Simulation summary

We ran MS2 on ordered Hf₀.₂₅Zr₀.₇₅O₂ in Pmmm, orthorhombic and found that its computed electronic band gap is 3.73 eV.
When TaO2 in Pa-3 is calculated with DFT-LDA, the electronic DOS in a window of about ±0.4 eV centered on the Fermi energy is 0.702 states/eV per atom.
When AlSb (F-43m) is measured, the highest zone-centre phonon is 319 cm⁻¹ (infrared reststrahlen reflectivity). We ran WC on wurtzite aluminum antimonide in P6₃mc, hexagonal (remark: without LO-TO splitting) and found that its highest-frequency Γ mode without LO–TO splitting is 321 1/cm.
We ran DFT (PBEsol) on ordered PdGe₀.₂₅Si₀.₇₅ in Pm, monoclinic and found that its average volume per atom is 14.9 Å³/atom.
We ran DFT (PBE) on YTe in P-6m2 (+0.75% biaxial strain in the (0001) plane) and found that its electronic DOS in a window of about ±0.2 eV centered on the Fermi energy is 1.369 states/eV per atom, its mean carrier speed at the Fermi energy is 2.644 10⁵ m/s, its strain energy per atom is 0.891 meV per atom and its direction-averaged in-plane stress σip (positive for tension) is 0.732 GPa.
When HfSiN₂O in Cm, monoclinic is calculated with MACE-MPA-0 (machine-learned potential) (remark: without LO-TO splitting), the highest-frequency Γ mode without LO–TO splitting is 876 1/cm.
When boron nitride in P6̄m2, hexagonal (+2% (0001) biaxial strain) is calculated with rev-vdW-DF2, the strain energy per atom is 22.51 meV per atom and the direction-averaged in-plane stress σip (positive for tension) is 19.78 GPa.
We ran SevenNet-l3i5 (machine-learned potential) on MgZn2O3 in P3m1 (at 16 GPa) and found that its average volume per atom is 11.1 Å³/atom.